| formula | symmetry | case | theory | remark | result | experiment |
|---|---|---|---|---|---|---|
| η-AuSn4 | Ccce | +2.4% uniaxial strain along [100] | PBEsol | - | mean atomic volume 25.1 A^3/atom | unstrained AuSn4 (Aea2): volume = 24.84 Å³/atom (diffraction) |
| γ-MoC | P$\bar{6}$m2, #187 | (0001)-plane biaxial strain: -0.75% | SCAN | - | calculated E$_{g}$ 0.00 eV | unstrained MoC (NaCl type, Fm-3m): band gap = 0 eV (a metal, no gap) |
| intermetallic Nb$_{7}$Cu | I4/mmm, #139 | - | PET-OMat-S (machine-learned potential) | - | Hill-averaged shear modulus G$_{H}$ 23.87 GPa; isotropic Young's modulus in the Voigt–Reuss–Hill (VRH) scheme 68.21 GPa; elastic constant C$_{11}$ 202.8 GPa; elastic constant C$_{12}$ 151.9 GPa; elastic constant C$_{13}$ 130.3 GPa; elastic constant C$_{33}$ 206.9 GPa | - |
| RuFeP2 | P21/m | +0.5% biaxial strain in the (001) plane | r2SCAN-L | - | calculated E$_{g}$ 0.00 eV | - |
| HfSi$_{2}$O$_{6}$ | C222, #21 | at 5 GPa | r2SCAN | - | a-axis lattice constant 5.097 Å; cell parameter along the b axis 9.600 Å; length of lattice vector c 5.906 Å; theoretical density 3.800 g/cm³; avg. NN distance r$_{NN}$ 1.634 Å | - |
| SnSb$_{2}$Te$_{4}$ | R$\bar{3}$m, #166 | - | HSE06 | - | calculated E$_{g}$ 0.50 eV | - |
| intermetallic Y$_{2}$AuZn | Fm$\bar{3}$m, #225 | - | PET-MAD-S 1.6 (machine-learned potential) | - | mean atomic volume 22.8 A^3/atom | - |
| C$_{10}$H$_{10}$Cl$_{2}$N$_{2}$Pd | C2/m, #12 | - | rVV10 | - | ΔH$_{f}$ -0.18 eV/atom | - |
| calcium nickel oxide Ca$_{2}$Ni$_{2}$O$_{5}$ | P4/mmm, #123 | (110)-plane biaxial strain: +2.4% | PBEsol | - | mean atomic volume 11.3 A^3/atom | - |
| Ga$_{2}$Al$_{4}$P$_{3}$As$_{3}$ | Pm, #6 | -1.5% (001) biaxial strain, out-of-plane dimension fixed | MACE-MPA-0+D3(BJ) (machine-learned potential) | - | E(ε) − E(0) 6.647 meV/atom; average in-plane normal stress (+ tensile, − compressive) -3.414 GPa | - |
| Hf$_{2}$ZrTaW$_{4}$Si$_{4}$ | Amm2, #38 | - | r2SCAN+SOC | - | DOS near E$_{F}$ (about ±0.4 eV) 0.588 states/eV per atom | - |
| strontium fluoride SrF$_{2}$ | P4/nmm, #129 | - | PBEsol | - | bulk elastic modulus 66 GPa | SrF2 (Fm-3m): bulk modulus = 69.1 GPa (isothermal, piston-cylinder compression) |
| SnF$_{3}$Br | Pmmn, #59 | - | TM | doubtful: it includes the strain energy of another functional's geometry | ΔH$_{f}$ -2.00 eV/atom | - |
| Rb$_{2}$SeCl$_{6}$ | Fm$\bar{3}$m, #225 | - | r2SCAN | - | ΔH$_{f}$ -1.32 eV/atom | - |
| TlGeP | P3m1, #156 | - | PBEsol+D3 | - | DOS near E$_{F}$ (about ±0.2 eV) 0.042 states/eV per atom | - |
| lanthanum manganese oxide LaMnO$_{3}$ | Imma, #74 | - | PBEsol | - | mean atomic volume 11.6 A^3/atom | LaMnO3 (Pnma): volume = 12.24 Å³/atom (diffraction) |